{"formula": "orthorhombic BaIS", "sg": "Immm, no. 71", "xc": "GW (G0W0@HSE06)", "computed minimum direct band gap [eV]": 4.402}
{"formula": "AlB2N3", "sg": "P3m1", "case": "at 1.5 GPa", "xc": "HSE06", "computed minimum direct band gap [eV]": 5.800}
{"formula": "tetragonal BaBiCdF", "sg": "P4/nmm, no. 129", "xc": "PBEsol0", "computed minimum direct band gap [eV]": 1.472}
{"formula": "orthorhombic Br4K3Rb", "sg": "Cmmm, no. 65", "case": "constrained to the K3RbCl4 lattice", "xc": "r²SCAN+D4", "computed minimum direct band gap [eV]": 5.463}
{"formula": "trigonal LiLuS2", "sg": "P-3m1, no. 164", "xc": "SCAN0", "computed minimum direct band gap [eV]": 4.732}
{"formula": "trigonal Bi4S3Sb2", "sg": "P-3m1, no. 164", "case": "under biaxial strain of +2.25% in the (0001) plane, other dimensions fixed", "xc": "LDA", "computed minimum direct band gap [eV]": 0.597}
{"formula": "trigonal HfLaNbO6", "sg": "P-31c, no. 163", "xc": "LDA (VWN)", "computed minimum direct band gap [eV]": 3.786}
{"formula": "rhombohedral Si3Sn", "sg": "R-3m, no. 166", "xc": "HSE06", "computed minimum direct band gap [eV]": 0.922}
{"formula": "α-vanadium pentoxide", "sg": "Pmmn, no. 59", "xc": "GW (G0W0@r²SCAN)", "computed minimum direct band gap [eV]": 3.871, "experimental value": "smallest direct gap 2.3 eV (powder, diffuse reflectance)"}
{"formula": "idealized high-cristobalite gallium phosphate", "xc": "TM", "computed minimum direct band gap [eV]": 4.513, "experimental value": "GaPO4 (P3121): band gap 7.1 eV"}
{"formula": "rhombohedral potassium niobate", "sg": "R3m, no. 160", "case": "uniaxial strain ε = +1.5% along [1-100]", "xc": "HSE06", "computed minimum direct band gap [eV]": 4.390}
{"formula": "K4GaBr5", "sg": "I4", "case": "+2% biaxial strain in the (001) plane", "xc": "MN12-SX", "computed minimum direct band gap [eV]": 4.237}
{"formula": "rhombohedral Cd3Mg2Se5", "sg": "R-3m, no. 166", "xc": "HSE06", "computed minimum direct band gap [eV]": 1.531}
{"formula": "rhombohedral Hg2Se4TeZn3", "sg": "R3m, no. 160", "case": "under biaxial strain of +1% in the (0001) plane, other dimensions fixed", "xc": "HSE06", "computed minimum direct band gap [eV]": 0.641, "energy relative to the unstrained structure [meV/atom]": 2.001, "average in-plane normal stress (+ tensile, − compressive) [GPa]": 1.171}
{"formula": "wurtzite BeO", "sg": "P63mc", "case": "+0.75% biaxial strain in the (11-20) plane", "xc": "PBE0", "computed minimum direct band gap [eV]": 10.15, "experimental value": "unstrained BeO (P63mc): band gap 10.5 eV (300 K, average over anisotropy)"}
{"formula": "tetragonal LiNaO4Te", "sg": "I-4, no. 82", "case": "uniaxial strain ε = +1.6% along [110]", "xc": "GW (G0W0@HSE06)", "computed minimum direct band gap [eV]": 7.114}